Calculated properties

formula, space group, system, theory, remark, result, measured
AgBiS2, P3m1, -, rev-vdW-DF2, -, lattice constant a 4.618 Å; lattice constant c 6.025 Å; density 5.685 g/cm³; mean distance to the nearest neighbour 2.558 Å, "AgBiS2 (matildite, P-3m1): density = 6.9 g/cm³ (specific gravity of mineral)"
Pt4Se5Te3, P3m1, -, PBE+D3(BJ), -, lattice constant a 3.886 Å; lattice constant c 19.57 Å; density 10.11 g/cm³; mean distance to the nearest neighbour 2.594 Å; shortest distance from Te to its first shell of neighbours 2.638 Å; longest distance from Te to its first shell of neighbours 2.672 Å, -
MoFe2, P63/mmc, -, PBE, doubtful, lattice constant a 4.663 Å; lattice constant c 7.784 Å; density 9.408 g/cm³; mean distance to the nearest neighbour 2.443 Å, "a = 4.755, c = 7.767 Å (hexagonal Laves)"
Hg2STe, P3m1, +2% biaxial strain in the (0001) plane, r2SCAN, -, lattice constant a 4.517 Å; lattice constant c 14.24 Å; density 7.404 g/cm³; mean distance to the nearest neighbour 2.678 Å; shortest distance from Te to its first shell of neighbours 2.811 Å; longest distance from Te to its first shell of neighbours 2.850 Å, -
hollandite Ir4KO8, I4/m, -2% biaxial strain in the (001) plane, PBE, -, lattice constant a 9.880 Å; lattice constant c 3.238 Å; density 9.834 g/cm³; mean distance to the nearest neighbour 2.061 Å; shortest distance from Ir to its first shell of neighbours 1.955 Å; longest distance from Ir to its first shell of neighbours 2.080 Å, "unstrained Ir4KO8 (I4/m): a = 10.049, c = 3.15 Å (110 K, diffraction)"
Cd3PSb, P3m1, at 2 GPa, PBEsol, -, lattice constant a 4.275 Å; lattice constant c 7.211 Å; density 7.131 g/cm³; mean distance to the nearest neighbour 2.732 Å, -
Cd2AgCCl, P4/mmm, -, r2SCAN, -, lattice constant a 4.557 Å; lattice constant c 4.437 Å; density 6.850 g/cm³; mean distance to the nearest neighbour 2.435 Å; shortest distance from Ag to its first shell of neighbours 2.219 Å; longest distance from Ag to its first shell of neighbours 2.219 Å, -
TaTi, P-6m2, -, PBEsol, -, lattice constant a 2.889 Å; lattice constant c 4.817 Å; density 10.91 g/cm³; mean distance to the nearest neighbour 2.889 Å; shortest distance from Ti to another atom 2.889 Å, -
NiPt5Co2Si8, Cm, -, PBEsol, -, lattice constant a 11.74 Å; lattice constant b 6.918 Å; lattice constant c 5.352 Å; density 10.52 g/cm³; mean distance to the nearest neighbour 2.319 Å; β of the conventional cell 90.01 °, -
HfYC4, Pmmm, +1% biaxial strain in the (001) plane, PBEsol, -, lattice constant a 2.761 Å; lattice constant b 3.651 Å; lattice constant c 6.103 Å; density 8.515 g/cm³; mean distance to the nearest neighbour 1.892 Å; shortest distance from Y to its first shell of neighbours 2.743 Å, -
Co7Ti4Ge6, Im-3m, -, PBEsol, -, lattice constant a 7.560 Å; density 7.993 g/cm³; mean distance to the nearest neighbour 2.435 Å; shortest distance from Ti to its first shell of neighbours 2.673 Å; longest distance from Ti to its first shell of neighbours 2.714 Å, -
Zr3Hf2N5, R-3m, -2.4% uniaxial strain along [1-100], PBEsol, -, lattice constant a 3.145 Å; lattice constant c 39.69 Å; density 10.12 g/cm³; mean distance to the nearest neighbour 2.229 Å; shortest distance from N to its first shell of neighbours 2.209 Å; longest distance from N to its first shell of neighbours 2.299 Å, -
VNbTiN3, P3m1, +1.6% biaxial strain in the (11-20) plane, PBE, -, lattice constant a 2.904 Å; lattice constant c 8.355 Å; density 6.437 g/cm³; mean distance to the nearest neighbour 2.145 Å; shortest distance from Ti to its first shell of neighbours 2.173 Å; longest distance from Ti to its first shell of neighbours 2.190 Å, -
Bi2O2Se, I4/mmm, -, LDA, -, lattice constant a 3.847 Å; lattice constant c 12.04 Å; density 9.855 g/cm³; mean distance to the nearest neighbour 2.487 Å, "a = 3.891, c = 12.21 Å (quoted from Boller 1973)"
alpha-GaN, -, -, PBEsol, -, lattice constant a 3.183 Å; lattice constant c 5.186 Å; density 6.112 g/cm³; mean distance to the nearest neighbour 1.946 Å; shortest distance from Ga to its first shell of neighbours 1.946 Å; longest distance from Ga to its first shell of neighbours 1.953 Å, "a = 3.189, c = 5.186 Å (wurtzite, 298 K), density = 6.1 g/cm³ (hexagonal, 293 K)"
SnPbI6, R3, -0.8% uniaxial strain along [11-20], r2SCAN+D3(BJ), -, lattice constant a 7.632 Å; lattice constant c 20.18 Å; density 5.352 g/cm³; mean distance to the nearest neighbour 2.930 Å; shortest distance from I to its first shell of neighbours 2.885 Å; longest distance from I to its first shell of neighbours 3.244 Å, -
PdTe2, P-3m1, -, rev-vdW-DF2, -, lattice constant a 4.074 Å; lattice constant c 5.154 Å; density 8.107 g/cm³; mean distance to the nearest neighbour 2.726 Å, "a = 4.04, c = 5.11 Å (hexagonal), density = 8.29 g/cm³ (CdI2 type, polycrystal)"
MnInF4, P-43m, -, PBEsol, -, lattice constant a 4.766 Å; density 3.771 g/cm³; mean distance to the nearest neighbour 1.989 Å, -
half-Heusler InLiGe, F-43m, -, PBEsol, -, lattice constant a 6.289 Å; density 5.190 g/cm³; mean distance to the nearest neighbour 2.723 Å, a = 6.304 Å (MgAgAs type)
In2Ga2SSe3, P3m1, +2% biaxial strain in the (0001) plane, PBE+D3(BJ), -, lattice constant a 3.928 Å; lattice constant c 15.94 Å; density 4.975 g/cm³; mean distance to the nearest neighbour 2.559 Å; shortest distance from Se to its first shell of neighbours 2.525 Å; longest distance from Se to its first shell of neighbours 2.634 Å, -
BiV6Sb, P-6m2, -, PBE, -, lattice constant a 5.663 Å; lattice constant c 4.604 Å; density 8.265 g/cm³; mean distance to the nearest neighbour 2.579 Å; shortest distance from Sb to its first shell of neighbours 2.839 Å; longest distance from Sb to its first shell of neighbours 2.933 Å, -
IrRu2HfO8, P2/m, -, PBEsol, -, lattice constant a 4.565 Å; lattice constant b 3.149 Å; lattice constant c 9.108 Å; density 8.889 g/cm³; mean distance to the nearest neighbour 1.968 Å; β of the conventional cell 90.00 °, -
Ni2CoFe2, R-3m, -, PBEsol, -, lattice constant a 2.462 Å; lattice constant c 30.61 Å; density 8.928 g/cm³; mean distance to the nearest neighbour 2.460 Å; shortest distance from Fe to its first shell of neighbours 2.462 Å; longest distance from Fe to its first shell of neighbours 2.564 Å, -
AlScO3, R3c, at 2 GPa, PBEsol, -, lattice constant a 5.058 Å; lattice constant c 13.06 Å; density 4.129 g/cm³; mean distance to the nearest neighbour 1.907 Å; shortest distance from O to its first shell of neighbours 1.871 Å; longest distance from O to its first shell of neighbours 2.196 Å, "AlScO3 (perovskite, Pnma) at ambient pressure: density = 4.28 g/cm³"
LiNa2S3, Amm2, at 4.5 GPa, PBE, -, lattice constant a 5.049 Å; lattice constant b 12.45 Å; lattice constant c 7.136 Å; density 2.208 g/cm³; mean distance to the nearest neighbour 2.420 Å; shortest distance from S to its first shell of neighbours 2.090 Å, -
Li2F, P-3m1, -, PBEsol, -, lattice constant a 2.853 Å; lattice constant c 5.020 Å; density 1.543 g/cm³; mean distance to the nearest neighbour 2.017 Å; shortest distance from Li to its first shell of neighbours 2.017 Å; longest distance from Li to its first shell of neighbours 2.017 Å, -
O3I, -, sheet, PBE, -, lattice constant a 8.955 Å; lattice constant b 10.45 Å; mean distance to the nearest neighbour 1.873 Å; height between the outermost atoms 2.513 Å, -
In5PAs4, Cm, -3% biaxial strain in the (001) plane, r2SCAN, -, lattice constant a 13.80 Å; lattice constant b 4.165 Å; lattice constant c 10.57 Å; density 5.565 g/cm³; mean distance to the nearest neighbour 2.578 Å; shortest distance from As to its first shell of neighbours 2.600 Å, -
Ti2La2O7, Cmc21, +3% biaxial strain in the (001) plane, r2SCAN, -, lattice constant a 4.031 Å; lattice constant b 26.37 Å; lattice constant c 5.425 Å; density 5.593 g/cm³; mean distance to the nearest neighbour 2.002 Å; shortest distance from Ti to its first shell of neighbours 1.805 Å, "unstrained Ti2La2O7 (monoclinic layered perovskite, P21): density = 5.78 g/cm³ (theoretical density from unit cell)"
VZnCoGe2, Pmma, -, PBE, -, lattice constant a 5.249 Å; lattice constant b 3.946 Å; lattice constant c 7.034 Å, -
ZrTi2PbO6, R32, -, PBE, -, lattice constant a 5.618 Å; lattice constant c 13.31 Å; density 6.709 g/cm³; mean distance to the nearest neighbour 2.049 Å, -
CuAl2, I4/mmm, at 3 GPa, PBEsol, -, lattice constant a 2.738 Å; lattice constant c 11.12 Å; density 4.680 g/cm³; mean distance to the nearest neighbour 2.588 Å; shortest distance from Al to its first shell of neighbours 2.588 Å; longest distance from Al to its first shell of neighbours 2.875 Å, "CuAl2 (θ', tetragonal, I4/mmm) at ambient pressure: a = 4.04, c = 5.8 Å (precipitate in Al-Li alloys); CuAl2 (θ, I4/mcm) at ambient pressure: density = 4.36 g/cm³"